First-principles data

Ca$_2$TiWO$_6$ (P2$_1$/c, #14), gap: HSE06, wavelength: 470, thickness: 500
functional: r²SCAN+U with independent particles and HSE06's gap
variation of the optical absorption onset with polarisation: 0.13 eV
absorption coefficient at 470 nm: 0.63 per μm
theoretical maximum solar cell efficiency for a film 500 nm thick: 10.5 %
IPA optical dielectric constant: 7.14

Cu5O2(AsO4)2 (P-1)
functional: r²SCAN+U with independent particles and r²SCAN+U's gap
variation of the optical absorption onset with polarisation: 0.08 eV
IPA optical dielectric constant: 4.53
absorption coefficient at 589 nm: 2.65 per μm
theoretical maximum solar cell efficiency for a film 50 nm thick: 9.9 %

CsMnH3 (P63/mmc)
functional: r²SCAN with independent particles and HSE06's gap
variation of the optical absorption onset with polarisation: 0.24 eV
IPA optical dielectric constant: 3.62
theoretical maximum solar cell efficiency for a film 30 nm thick: 2.3 %
absorption coefficient at 589 nm: 0.00 per μm

orthorhombic Ba$_2$SiO$_4$, gap: HSE06, wavelength: 589, thickness: 500
functional: r²SCAN with independent particles and HSE06's gap
variation of the optical absorption onset with polarisation: 0.24 eV
absorption coefficient at 589 nm: 0.00 per μm
theoretical maximum solar cell efficiency for a film 500 nm thick: 0.0 %
IPA optical dielectric constant: 3.22
Abbe number V$_d$: 53.7

KSbS$_2$ (C2/c, #15)
functional: r²SCAN with independent particles and HSE06's gap
variation of the optical absorption onset with polarisation: 0.61 eV
IPA optical dielectric constant: 6.09
theoretical maximum solar cell efficiency for a film 500 nm thick: 15.4 %
absorption coefficient at 589 nm: 0.00 per μm

samarium metaborate (C2/c), gap: HSE06, wavelength: 589, thickness: 500
functional: r²SCAN with independent particles and HSE06's gap
variation of the optical absorption onset with polarisation: 0.45 eV
absorption coefficient at 589 nm: 0.00 per μm
theoretical maximum solar cell efficiency for a film 500 nm thick: 0.0 %
IPA optical dielectric constant: 3.00
Abbe number V$_d$: 70.8

CaHf(BO3)2 (R-3), gap: HSE06, wavelength: 589, thickness: 500
functional: r²SCAN with independent particles and HSE06's gap
variation of the optical absorption onset with polarisation: 0.15 eV
absorption coefficient at 589 nm: 0.00 per μm
theoretical maximum solar cell efficiency for a film 500 nm thick: 0.0 %
IPA optical dielectric constant: 3.07
Abbe number V$_d$: 60.7

Cu$_2$ZnGeTe$_2$S$_2$ (P2$_1$2$_1$2, #18)
functional: r²SCAN+rVV10 with independent particles and HSE06's gap
variation of the optical absorption onset with polarisation: 0.27 eV
IPA optical dielectric constant: 10.16
theoretical maximum solar cell efficiency for a film 500 nm thick: 25.6 %
absorption coefficient at 589 nm: 19.93 per μm

Sc$_2$MoO$_6$ (P321, #150), gap: own, wavelength: 589, thickness: 500
functional: r²SCAN with independent particles and r²SCANh's gap
variation of the optical absorption onset with polarisation: 0.04 eV
absorption coefficient at 589 nm: 0.00 per μm
theoretical maximum solar cell efficiency for a film 500 nm thick: 0.6 %
IPA optical dielectric constant: 5.40
Abbe number V$_d$: 14.4

Zn2PN3 (Cmc21), gap: HSE06, wavelength: 589, thickness: 500
functional: r²SCAN with independent particles and HSE06's gap
variation of the optical absorption onset with polarisation: 0.10 eV
absorption coefficient at 589 nm: 0.00 per μm
theoretical maximum solar cell efficiency for a film 500 nm thick: 0.0 %
IPA optical dielectric constant: 4.59
Abbe number V$_d$: 40.2

zircon (ZrSiO$_4$), gap: HSE06, wavelength: 589, thickness: 500
functional: r²SCAN with independent particles and HSE06's gap
variation of the optical absorption onset with polarisation: 0.01 eV
absorption coefficient at 589 nm: 0.00 per μm
theoretical maximum solar cell efficiency for a film 500 nm thick: 0.0 %
IPA optical dielectric constant: 3.57
Abbe number V$_d$: 51.5
experiment: electronic permittivity = 3.84 (zircon, above 10^12 Hz)

ZnBeTe$_2$ (P$\bar{4}$m2, #115)
functional: r²SCAN with independent particles and HSE06's gap
variation of the optical absorption onset with polarisation: 0.32 eV
IPA optical dielectric constant: 7.27
theoretical maximum solar cell efficiency for a film 500 nm thick: 3.7 %
absorption coefficient at 589 nm: 0.00 per μm

calcium-ferrite-type CaGa$_2$O$_4$, gap: HSE06, wavelength: 589, thickness: 500
functional: r²SCAN with independent particles and HSE06's gap
variation of the optical absorption onset with polarisation: 0.33 eV
absorption coefficient at 589 nm: 0.00 per μm
theoretical maximum solar cell efficiency for a film 500 nm thick: 0.0 %
IPA optical dielectric constant: 3.65
Abbe number V$_d$: 53.3

calcite LuBO3 (R-3c), gap: HSE06, wavelength: 470, thickness: 500
functional: r²SCAN with independent particles and HSE06's gap
variation of the optical absorption onset with polarisation: 0.06 eV
absorption coefficient at 470 nm: 0.00 per μm
theoretical maximum solar cell efficiency for a film 500 nm thick: 0.0 %
IPA optical dielectric constant: 3.16
Abbe number V$_d$: 66.5

La2Zn2O5 (Pnma), gap: HSE06, wavelength: 589, thickness: 500
functional: r²SCAN with independent particles and HSE06's gap
variation of the optical absorption onset with polarisation: 0.27 eV
absorption coefficient at 589 nm: 0.00 per μm
theoretical maximum solar cell efficiency for a film 500 nm thick: 0.0 %
IPA optical dielectric constant: 4.07
Abbe number V$_d$: 35.8

LiMnTiO$_4$ (Imma, #74)
functional: r²SCAN+U with independent particles and r²SCAN+U's gap
variation of the optical absorption onset with polarisation: 0.06 eV
IPA optical dielectric constant: 5.30
absorption coefficient at 589 nm: 4.34 per μm
theoretical maximum solar cell efficiency for a film 50 nm thick: 9.5 %

AgIn$_3$As$_2$S$_2$ (P$\bar{4}$m2, #115), gap: HSE06, wavelength: 589, thickness: 500
functional: r²SCAN+rVV10 with independent particles and HSE06's gap
variation of the optical absorption onset with polarisation: 0.21 eV
absorption coefficient at 589 nm: 8.80 per μm
theoretical maximum solar cell efficiency for a film 500 nm thick: 21.9 %
IPA optical dielectric constant: 9.14

ordered MgTe$_{0.8}$S$_{0.2}$ (I$\bar{4}$m2, #119), gap: G0W0, wavelength: 589, thickness: 500
functional: r²SCAN with independent particles and G0W0's gap
variation of the optical absorption onset with polarisation: 0.14 eV
absorption coefficient at 589 nm: 0.00 per μm
theoretical maximum solar cell efficiency for a film 500 nm thick: 0.0 %
IPA optical dielectric constant: 4.50
Abbe number V$_d$: 20.0

Pb5Bi2Te8 (P-3m1), gap: own, wavelength: 589, thickness: 500
functional: r²SCAN with independent particles and r²SCANh's gap
variation of the optical absorption onset with polarisation: 0.13 eV
absorption coefficient at 589 nm: 43.41 per μm
theoretical maximum solar cell efficiency for a film 500 nm thick: 28.6 %
IPA optical dielectric constant: 20.50

Ag$_2$HgSiTe$_4$ (I$\bar{4}$2m, #121)
functional: r²SCAN+rVV10 with independent particles and HSE06's gap
variation of the optical absorption onset with polarisation: 0.16 eV
IPA optical dielectric constant: 10.79
theoretical maximum solar cell efficiency for a film 500 nm thick: 21.5 %
absorption coefficient at 589 nm: 20.58 per μm

chalcopyrite CdSnP$_2$
functional: r²SCAN with independent particles and HSE06's gap
variation of the optical absorption onset with polarisation: 0.11 eV
IPA optical dielectric constant: 9.92
theoretical maximum solar cell efficiency for a film 500 nm thick: 29.4 %
absorption coefficient at 589 nm: 6.55 per μm
experiment: electronic permittivity = 10 (chalcopyrite, 300 K, unpolarized, infrared)

HgP (R-3m), gap: own, wavelength: 589, thickness: 500
functional: r²SCAN with independent particles and r²SCANh's gap
variation of the optical absorption onset with polarisation: 0.00 eV
absorption coefficient at 589 nm: 54.76 per μm
theoretical maximum solar cell efficiency for a film 500 nm thick: 14.0 %
IPA optical dielectric constant: 18.20

HgIn$_4$P$_4$S (R3m, #160)
functional: r²SCAN+rVV10 with independent particles and HSE06's gap
variation of the optical absorption onset with polarisation: 0.12 eV
IPA optical dielectric constant: 8.90
absorption coefficient at 589 nm: 5.78 per μm

Mn$_5$O$_8$ (C2/m, #12), gap: HSE06, wavelength: 193, thickness: 500
functional: r²SCAN+U with independent particles and HSE06's gap
variation of the optical absorption onset with polarisation: 0.32 eV
absorption coefficient at 193 nm: 104.33 per μm
theoretical maximum solar cell efficiency for a film 500 nm thick: 12.4 %
IPA optical dielectric constant: 6.08

Al$_2$SiTe (I$\bar{4}$2d, #122)
functional: r²SCAN+rVV10 with independent particles and HSE06's gap
variation of the optical absorption onset with polarisation: 0.06 eV
IPA optical dielectric constant: 9.39
theoretical maximum solar cell efficiency for a film 500 nm thick: 7.8 %
absorption coefficient at 589 nm: 0.03 per μm

La$_2$Sn$_2$O$_7$ (P2$_1$/c, #14), gap: HSE06, wavelength: 589, thickness: 500
functional: r²SCAN with independent particles and HSE06's gap
variation of the optical absorption onset with polarisation: 0.56 eV
absorption coefficient at 589 nm: 0.00 per μm
theoretical maximum solar cell efficiency for a film 500 nm thick: 0.4 %
IPA optical dielectric constant: 3.82
Abbe number V$_d$: 31.4

Cd3Te2S (P3m1)
functional: r²SCAN with independent particles and HSE06's gap
variation of the optical absorption onset with polarisation: 0.50 eV
IPA optical dielectric constant: 6.71
theoretical maximum solar cell efficiency for a film 500 nm thick: 26.9 %
absorption coefficient at 589 nm: 3.49 per μm

AlTa$_2$O$_6$ (P4$_2$/mnm, #136), gap: HSE06, wavelength: 589, thickness: 500
functional: r²SCAN with independent particles and HSE06's gap
variation of the optical absorption onset with polarisation: 0.06 eV
absorption coefficient at 589 nm: 7.81 per μm
theoretical maximum solar cell efficiency for a film 500 nm thick: 27.8 %
IPA optical dielectric constant: 5.80

orthorhombic GeS (Pnma), gap: HSE06, wavelength: 589, thickness: 500
functional: r²SCAN+rVV10 with independent particles and HSE06's gap
variation of the optical absorption onset with polarisation: 0.48 eV
absorption coefficient at 589 nm: 0.38 per μm
theoretical maximum solar cell efficiency for a film 500 nm thick: 14.8 %
IPA optical dielectric constant: 10.34
experiment: electronic permittivity = 14.8 (along c)

Na$_2$MgSnTe$_4$ (C2, #5)
functional: r²SCAN+rVV10 with independent particles and G0W0's gap
variation of the optical absorption onset with polarisation: 0.18 eV
IPA optical dielectric constant: 6.38
theoretical maximum solar cell efficiency for a film 30 nm thick: 6.3 %
absorption coefficient at 589 nm: 0.00 per μm

chalcopyrite BeGeP$_2$
functional: r²SCAN with independent particles and HSE06's gap
variation of the optical absorption onset with polarisation: 0.01 eV
IPA optical dielectric constant: 9.26

CsSb$_2$S$_4$ (P$\bar{1}$, #2)
functional: r²SCAN with independent particles and HSE06's gap
variation of the optical absorption onset with polarisation: 0.25 eV
IPA optical dielectric constant: 7.83
theoretical maximum solar cell efficiency for a film 500 nm thick: 11.8 %
absorption coefficient at 589 nm: 0.00 per μm